formula & space group & system & theory & remark & result & measured \\
\hline
wurtzite zinc sulfide & - & (11$\bar{2}$0) plane strained biaxially by -1.5% & DFT (PBEsol) & - & hole mass (harmonic mean over directions) 0.467 m_e; energy relative to the unstrained cell 4.190 meV/atom; mean in-plane stress, positive in tension -2.096 GPa & unstrained ZnS (P63mc): hole mass 0.49 m_e (in the basal plane, top) \\
cubic Cs$_2$F$_6$GaK & Fm$\bar{3}$m & - & DFT (PBEsol) & - & volume 17.9 Å³ per atom & - \\
orthorhombic Al$_4$CoNiRu$_2$ & Immm & - & SevenNet-0 (machine-learned potential) & - & bulk modulus 175 GPa & - \\
CrPt2Zn & P4/mmm & - & DFT (PBEsol) & - & formation energy -0.40 eV per atom & - \\
rhombohedral Al$_7$As$_3$Sb$_4$ & R3 & - & HSEsol & - & theoretical smallest direct gap 2.226 eV & - \\
C12H16Cl2AuN4O2 & P-1 & at 4 GPa & HSE06+D3(BJ) & - & volume 8.5 Å³ per atom & - \\
AgAlPbSe4 & I-4 & - & HSE03 & - & theoretical smallest direct gap 1.159 eV & - \\
monoclinic C$_4$Si$_3$ & C2/m & [100]–[010] shear strain: +3% & GFN1-xTB (tight binding) & - & hole mass (harmonic mean over directions) 0.590 m_e; energy relative to the unstrained cell 4.767 meV/atom; shear stress 4.805 GPa & - \\
orthorhombic BrErSe & Pmmn & fixed ErSeI cell & MS-B86bl & - & largest spin moment on one atom 2.784 μB & - \\
NaAgO2 & Pmmm & - & HSE06 hybrid DFT & - & theoretical smallest direct gap 2.435 eV; hole mass (harmonic mean over directions) 1.798 m_e & - \\
tetragonal Br$_2$HIn & I4/mcm & - & r2SCAN meta-GGA & - & shear modulus (Hill average) 6.18 GPa; Young's modulus (Hill average) 16.43 GPa; elastic constant C11 29.83 GPa; elastic constant C12 18.09 GPa; elastic constant C13 12.87 GPa & - \\
tetragonal AuIn$_2$Ti & P4/mmm & - & MACE-MPA-0 (machine-learned potential) & without LO-TO splitting & highest zone-center phonon frequency 178 cm⁻¹ & - \\